{"compound": "Na2CaMgAs2", "space_group": "P-4m2", "method": "r2SCAN", "remark": "without LO-TO splitting", "maximum zone-center phonon frequency (no LO-TO splitting) [cm-1]": 277}
{"compound": "hafnium(IV) sulfide (HfS2)", "space_group": "R-3m, No. 166", "method": "r2SCAN+rVV10", "remark": "without LO-TO splitting", "maximum zone-center phonon frequency (no LO-TO splitting) [cm-1]": 334, "experiment": "HfS2 (1T, P-3m1): highest zone-centre phonon 337.4 cm⁻¹ (single crystal, 300 K, Raman scattering)"}